## strontium indium oxide SrIn2O4 in P63
r2SCANh results
calculated direct band gap: 2.65 eV
calculated fundamental gap including spin–orbit effects: 2.65 eV
density: 5.37 g cm⁻³
ΔE vs. competing phases: 229 meV/atom
lab value: SrIn2O4 (orthorhombic, Pnma): band gap = 3.67 eV (powder, diffuse reflectance); SrIn2O4 (tunnel structure, Pnma): band gap = 3.6 eV

## wolframite-type InVO4 in P2/c
DFT-HSE06 results
calculated direct band gap: 3.04 eV